Calculations on Be₅AlC₃ in R3̄m, No. 166 with DFT (r2SCAN) yield a density of 2.56 g/cm³ and a cohesive energy of 5.29 eV/atom.

With DD-r2SCANH with spin-orbit coupling, we obtain for RbCu₄Br₅ in F4̄3m, No. 216 a calculated band gap of 2.9 eV.

In the lab, NaOH (P21/m) shows a volume of 10.98 Å³/atom (diffraction). With DFT (PBE), we obtain for NaOH in R-3 a volume of 16 Å³ per atom.

Calculations on Ba2SrMoO6 in I4/m with hybrid DFT (HSE06) yield a calculated least direct gap of 3.68 eV.

With DFT (r2SCAN), we obtain for silver fluorosulfate in P2₁, No. 4 a magnetic moment of 0.0 μB per atom.

Calculations on MnPdPt in P4/mmm, No. 123 with DFT (r2SCAN) yield a largest atomic moment of 4.01 μB, a magnetisation of 0.00 T, a size of the spin polarisation at Fermi level of 0.0 % and a lead of parallel spins over the best other order of -239 meV per magnetic atom.

With DFT (PBE), we obtain for Sc8Rh in P-62m a formation energy of -0.2 eV per atom.

With DFT (PBE), we obtain for inverse perovskite Ti₃AlN a shear modulus of 43 GPa and a Young's modulus of 118 GPa.